First-principles data

Compound & Space group & Case & Functional & Remark & Calculated electronic band gap [eV] & measured \\
\hline
In₄Al₂PBi₅ & P3m1 & - & DFT-LDA & - & 0.0 & - \\
PbO₂ & I4/m & -4.5% uniaxial strain along [110] & DFT (r2SCAN) & - & 0.7 & unstrained PbO2 (β, P42/mnm): optical gap = 1.7 eV \\
Li3IrO4 & Cmmm & - & AM05+SOC & not the ground state & 0.0 & - \\
GeO₂ & Pa-3 & - & DFT-LDA & - & 1.4 & GeO2 (rutile, P42/mnm): band gap = 4.6 eV \\
SrMoF₆ & P312 & - & N12-SX & - & 2.2 & - \\
GeSbSe₃ & R-3 & on the lattice of SiSbSe3 & HSE06+D3(BJ) & - & 0.4 & - \\
Ni₃ZnC & Pm-3m & -0.8% biaxial strain in the (001) plane & SCAN & - & 0.0 & - \\
GaCl & C2/m & +2.4% shear strain between [100] and [010] & B3LYP & - & 1.7 & - \\
KNbO3 & Amm2 & - & GW (G0W0 from r2SCAN) & - & 3.5 & - \\
In2GaAlO6 & P-6m2 & at 20 GPa & AM05 & - & 2.4 & - \\
Cd₃MgSe₃Te & P3m1 & - & hybrid DFT (HSE06) & - & 1.6 & - \\
Pb₂Sn₂Se₂TeS & Cm & -1.6% uniaxial strain along [010] & hybrid DFT (HSE06) & doubtful: the cells may differ in a second way, such as a distortion that only some of them made, so their differences needn't come from the stated change & 0.5 & - \\
LaInO₃ & P6₃/mmc & -2.4% biaxial strain in the (0001) plane & mBJ & - & 4.0 & - \\
HfZrMo₂Si₂ & I4mm & - & DFT (r2SCAN) & - & 0.0 & - \\
CaBiO₂I & I4mm & - & hybrid DFT (HSE06) & - & 2.8 & - \\
L12 TiPt₃ & Pm-3m & at 12 GPa & HISS+SOC & - & 0.0 & - \\
TaPtAl & F-43m & on the lattice of TaPtGa & DD-r2SCANH & - & 1.0 & - \\
HfSSe & P3m1 & at 6 GPa & PBEsol0 & - & 1.4 & - \\
MgCdS₂ & P4/mmm & on the lattice of MgCdSe2 & HSEsol & - & 1.1 & - \\
Cd₂HgZn₃Te₆ & P3m1 & - & revPBE0 & - & 1.9 & - \\
RbAuS & Cmcm & - & DD-RSH-CAM & - & 3.7 & - \\
LuInSe₂ & R3m & - & hybrid DFT (HSE06) & - & 1.1 & - \\
Zr₂Ti₂GeSi & P4mm & +2% biaxial strain in the (001) plane & LDA (VWN) & - & 0.0 & - \\
BeO & I4/m & +3% biaxial strain in the (001) plane & GLLB-SC & - & 9.9 & unstrained BeO (wurtzite, P63mc): band gap = 10.6 eV \\